Simulation summary

Q: What does PBEsol give for a neutral Al-on-Ga antisite (site 3 of 5) in Ga7AlSb8 (space group Pmm2) (32-atom cell)?
A: The calculated widest gap near the Fermi level is 0.224 eV and the calculated gap between filled and empty levels is 0.224 eV.

Task: estimate the r2SCAN result for Ga2Te5 (space group I4/m).
Answer: calculated widest gap near the Fermi level 1.303 eV and calculated gap between filled and empty levels 1.303 eV
When Ga2Te5 (I4/m) is measured, the smallest direct gap is 1.36 eV (film, optical absorption corrected for scattering).

Q: What does HSE06 give for the (11-20) surface of Mn2IrN (space group P-6m2) (11.9 Å film)?
A: The net moment is 2.0 μB/atom.

Task: estimate the r2SCAN result for Zr_In in In2Si2O7 (space group C2/m) (site fraction 1/8).
Answer: lattice constant a 6.706 Å, lattice constant b 8.676 Å, lattice constant c 4.701 Å, mean distance from the doped site to its 6 nearest neighbours 2.115 Å and change in volume per atom 1.133 %

Task: estimate the HSEsol result for Vac_Hf× in MgHfRhGa (space group F-43m) (32-atom supercell).
Answer: density of states within about 0.4 eV of the Fermi level 0.415 states/eV per atom

Task: estimate the PBEsol result for a 2D form of Hf5S8Se2.
Answer: ionization energy 6.0 eV

Q: What does r2SCAN+SOC give for Vac_N× (next to 6 Nb) in Ta3Nb2N5 (space group P-6m2) (40-atom supercell)?
A: The density of states within about 0.4 eV of the Fermi level is 0.183 states/eV per atom.

Q: What does HSE06 give for a (1 0 0)-oriented Ag2HgGeSe4 surface (space group I-42m) (film thickness 8.8 Å)?
A: The electron affinity is 5.1 eV.

Q: What does r2SCAN give for Sn_V in CsVCl6 (space group F-43m) (site fraction 1/4) (remark: doubtful: the moment doesn't fit the electron count, so bands are partly filled on this k-mesh)?
A: The net spin moment of the cell is 0.501 μB and the largest spin moment on one atom is 0.050 μB.

Q: What does r2SCAN give for Cr_Al× in MnCrAlO4 (space group Imma) (28-atom supercell)?
A: The net spin moment of the cell is 5 μB and the largest spin moment on one atom is 4.131 μB.

Task: estimate the PET-OMat-S (machine-learned potential) result for Sb_Se in TlAuSe (space group C2/m) (site fraction 1/12) (remark: doubtful: it relaxed to a cell whose proportions differ from the given one's by over 8%).
Answer: substitution energy 1.1 eV

Task: estimate the HSE06 result for Sn substituting for Ga (site 1 of 2) in ZnGa4GeN6 (space group Cm) (1 in 12) (remark: doubtful: it includes the strain energy of another functional's geometry).
Answer: substitution energy 3.4 eV

Task: estimate the MACE-MPA-0 (machine-learned potential) result for the (11-20) surface of YAuO2 (space group R-3m) (12.4 Å film).
Answer: surface energy 1.0 J/m2

Task: estimate the vdW-DF-cx result for a (1 1 0)-oriented WRu2Al surface (space group Fm-3m) (film thickness 8.6 Å).
Answer: work function 4.8 eV

Q: What does rev-vdW-DF2 give for Pd_Hf in Hf2S (space group P6_3/mmc) (x_Pd = 3.57%)?
A: The density of states within about 0.4 eV of the Fermi level is 0.428 states/eV per atom.

Task: estimate the PET-OMat-S (machine-learned potential) result for HfTaMnAu9 (space group I4/mmm).
Answer: transverse speed of sound in a polycrystal 0.855 km/s and elastic Debye temperature 110.5 K